Computed values

- MnP-type NiSi [Pnma], +2.4% uniaxial strain along [001], other dimensions held: PBEsol density of states within about 0.2 eV of the Fermi level 0.312 states/eV per atom
- C2HfSi [No. 186], (0001)-plane biaxial strain: +1.6%, cell clamped out of plane: mBJ computed smallest direct gap 1.947 eV
- GeHf5N8 [No. 82], ε_biax = +1% in the (001) plane: PBE strain normal to the (001) plane -0.436 %
- MoS4W [No. 187], ε_biax = +2% in the (0001) plane: PBE+D3(BJ) strain normal to the (0001) plane -0.646 %
- Ba2CuTe3 [P-6], at 2 GPa: PBEsol lattice constant a 7.788 Å, lattice constant c 4.939 Å, density 4.615 g/cm³, mean distance to the nearest neighbour 2.726 Å, shortest distance from Cu to its first shell of neighbours 2.444 Å, longest distance from Cu to its first shell of neighbours 2.444 Å
- trirutile Cr2O6Te, ε_biax = +0.75% in the (001) plane: PBE (remark: not the ground state) volume 11 Å³ per atom; vs expt.: unstrained Cr2O6Te (P42/mnm): volume = 10.35 Å³/atom (diffraction)
- PbSiSn2 [No. 160]: PBEsol formation energy 0.2 eV per atom
- CuSbTi [No. 194]: SevenNet-l3i5 (machine-learned potential) elastic constant C44 43.66 GPa, Poisson's ratio (Hill average) 0.392, longitudinal speed of sound in a polycrystal 4.780 km/s, transverse speed of sound in a polycrystal 2.018 km/s, elastic Debye temperature 264.8 K